{"compound": "niobium triselenide (NbSe3)", "space_group": "P21/m, No. 11", "method": "rVV10", "stiffness matrix element C33 [GPa]": 84.4, "stiffness matrix element C44 [GPa]": 27.6, "stiffness matrix element C66 [GPa]": 16.0}
{"compound": "CsCl-type thallium chloride", "method": "vdW-DF2", "stiffness matrix element C33 [GPa]": 41.5, "stiffness matrix element C44 [GPa]": 5.8, "stiffness matrix element C66 [GPa]": 5.8, "experiment": "C44 7.69 GPa (single crystal)"}
{"compound": "zircon-type terbium vanadate", "method": "BEEF-vdW", "stiffness matrix element C33 [GPa]": 281, "stiffness matrix element C44 [GPa]": 44.6, "stiffness matrix element C66 [GPa]": 17.2, "experiment": "C66 13.1 GPa"}
{"compound": "diamond (carbon)", "method": "r2SCAN+rVV10", "stiffness matrix element C33 [GPa]": 1114, "stiffness matrix element C44 [GPa]": 590, "stiffness matrix element C66 [GPa]": 590, "experiment": "C44 575.8 GPa (diamond, single crystal, 298 K)"}
{"compound": "zinc chromite (ZnCr2O4)", "space_group": "Fd-3m, No. 227", "method": "B3LYP", "stiffness matrix element C33 [GPa]": 279, "stiffness matrix element C44 [GPa]": 99.8, "stiffness matrix element C66 [GPa]": 99.8}
{"compound": "rock-salt ytterbium monoselenide", "method": "SCAN", "stiffness matrix element C33 [GPa]": 155, "stiffness matrix element C44 [GPa]": 32.1, "stiffness matrix element C66 [GPa]": 32.1}
{"compound": "C15 NbCr2", "space_group": "Fd-3m", "method": "BEEF-vdW", "stiffness matrix element C33 [GPa]": 296, "stiffness matrix element C44 [GPa]": 68.9, "stiffness matrix element C66 [GPa]": 68.9}
{"compound": "cadmium antimonide (CdSb)", "space_group": "Pbca, No. 61", "method": "PBE0", "stiffness matrix element C33 [GPa]": 75.2, "stiffness matrix element C44 [GPa]": 17.0, "stiffness matrix element C66 [GPa]": 25.1}
{"compound": "titanium nitride (TiN)", "method": "PBE+D3", "stiffness matrix element C33 [GPa]": 648, "stiffness matrix element C44 [GPa]": 169, "stiffness matrix element C66 [GPa]": 169, "experiment": "C44 163 GPa (cubic)"}
{"compound": "Cs2W3O12Te", "space_group": "P63, No. 173", "method": "vdW-DF-cx", "stiffness matrix element C33 [GPa]": 51.0, "stiffness matrix element C44 [GPa]": 21.6, "stiffness matrix element C66 [GPa]": 51.2}
{"compound": "Fe4PrP12", "space_group": "Im-3, No. 204", "method": "OFR2", "stiffness matrix element C33 [GPa]": 340, "stiffness matrix element C44 [GPa]": 119, "stiffness matrix element C66 [GPa]": 119}
{"compound": "C54 TiSi2", "space_group": "Fddd", "method": "r2SCAN", "stiffness matrix element C33 [GPa]": 428, "stiffness matrix element C44 [GPa]": 78.8, "stiffness matrix element C66 [GPa]": 122}